Simulation summary

Formula  Symmetry  Theory  Remark  Result  expt.
TmZn  Pm-3m  vdW-DF3-opt2  -  K0 70 GPa  bulk modulus 70.7 GPa (300 K)
L12 Rh₃Zr  -  HSE06  -  G_iso 134 GPa; Young's modulus of a randomly oriented polycrystal 339 GPa; Poisson coefficient ν in the isotropic approximation 0.263; c11 374 GPa; c12 172 GPa; c13 172 GPa  -
chalcopyrite CuInS2  I-42d  HSEsol  -  calculated smallest valence-to-conduction band separation at the same k-point 1.27 eV  band gap 1.5 eV (optical absorption and thermoreflectance)
rock-salt europium(II) sulfide  -  B3LYP  -  highest phonon frequency as q → 0 including the nonanalytic term 253 1/cm; wavenumber of the LO mode at the zone centre 253 1/cm  zone-centre LO phonon 278 cm⁻¹ (cubic, 2 K, IR measurement)
paraelectric antimony sulfoiodide  -  PBE0  of the electrons alone, at long wavelengths  refr. index 2.70; n_max − n_min 0.987  SbSI (phase not stated): refractive index 3.63 (single crystal, at 633 nm, middle principal value)
rock-salt LiCl  Fm-3m  AM05  -  G_iso 21.1 GPa; Young's modulus of a randomly oriented polycrystal 51.5 GPa; Poisson coefficient ν in the isotropic approximation 0.220; c11 53.3 GPa; c12 19.4 GPa; c13 19.4 GPa  shear modulus 19.26 GPa (rock salt, 295 K, Hill average of measured single-crystal constants, ultrasonic pulse), Young's modulus 47.97 GPa (NaCl structure, polycrystal, 298 K, Voigt-Reuss-Hill average of single-crystal constants, from single-crystal elastic constants), Poisson's ratio 0.244 (single crystal, 300 K), C11 49.4 GPa (single crystal, 300 K), C12 22.8 GPa (NaCl structure, single crystal, 298 K, adiabatic, ultrasonic)
cubic dysprosium gallium garnet  Ia-3d  RPBE  -  ΔHf -2.36 eV atom⁻¹  -
rhombohedral manganese phosphorus triselenide  R-3  BEEF-vdW  -  a 6.466 Å; c 21.551 Å  a = 6.387, c = 19.996 Å (rhombohedral layered van der Waals, hexagonal setting, diffraction)
rock-salt vanadium nitride  Fm-3m  RPBE  -  ΔHf -0.79 eV atom⁻¹  formation enthalpy -217.1 kJ/mol, or -1.125 eV/atom (cubic, 298 K)
rock-salt calcium telluride  Fm-3m  r²SCANh  -  ΔHf -1.97 eV atom⁻¹  formation enthalpy -63 kcal/mol
hcp gadolinium  P6₃/mmc  PBE+D3  -  c33 75.8 GPa; c44 20.8 GPa; c66 24.8 GPa  C33 71.2 GPa (single crystal), C44 20.7 GPa (hcp, single crystal, 298 K)
galaxite (manganese aluminate)  -  r²SCANh  -  c33 283 GPa; c44 112 GPa; c66 112 GPa  C44 124.9 GPa (single crystal, Brillouin scattering)